DFT results

monoclinic ZrO2 (P21/c), (010) surface, 5.2 Å film; PBE; ionization potential: 3.88 eV
rock salt NaBr (Fm-3m, cubic), (001) slab, 11.9 Å thick film; r2SCAN; ionization potential: 6.70 eV
2H-Ge, (11-20) slab, H-terminated 8.0 Å slab; HSE06; ionization potential: 5.05 eV
w-BN (P6_3mc, hexagonal), (11-20) slab, 8.9 Å thick film; LDA; ionization potential: 6.94 eV
monoclinic ScSbSeTe2 (Cm, monoclinic), sheet, 2-layer; LDA (remark: doubtful); ionization potential: 4.97 eV
wurtzite CdS, (11-20) slab, 10.3 Å thick film; PBE+D3; ionization potential: 5.98 eV [observed: CdS (P63mc): ionisation energy 7.26 eV (photoemission)]
wurtzite AlSb, (10-10) slab, 3.8 Å thick film; SCAN; ionization potential: 5.41 eV [observed: AlSb (phase not stated): ionisation energy 5.22 eV (photothreshold)]
rhombohedral Ba2PCl (R-3m, rhombohedral), (11-20) slab, 9.2 Å thick film; PBE; ionization potential: 2.98 eV
trigonal Al3PAs2 (P3m1, trigonal), (11-20) slab, 4.0 Å thick film; HSEsol; ionization potential: 6.33 eV
rock-salt NaCl (Fm-3m), (110) surface, 7.9 Å film; LAK; ionization potential: 6.73 eV [observed: NaCl (Fm-3m): ionisation energy 8.54 eV (photoelectric threshold)]
monoclinic ScAlGaN3 (C2/c, monoclinic), (010) slab, 13.9 Å thick film; r2SCAN; ionization potential: 4.31 eV
rhombohedral Sb2Se2Te (R3m, rhombohedral), sheet, 1L nanosheet; PBEsol+D3(BJ) (remark: doubtful); ionization potential: 5.58 eV
tetragonal Cd3F2Br4 (I4/mmm, tetragonal), (100) slab, 7.9 Å thick film; LDA; ionization potential: 7.10 eV
orthorhombic BaHfTe3 (Pnma, orthorhombic), (100) slab, 4.0 Å thick film; PBEsol; ionization potential: 4.64 eV
rutile SnO2 (P4_2/mnm, tetragonal), (100) slab, 4.8 Å thick film; PBE+D3; ionization potential: 8.18 eV [observed: SnO2 (P42/mnm): ionisation energy 7.9 eV (valence band maximum relative to vacuum)]
α-PbO (P4/nmm), sheet, 1 layer; WC; ionization potential: 4.34 eV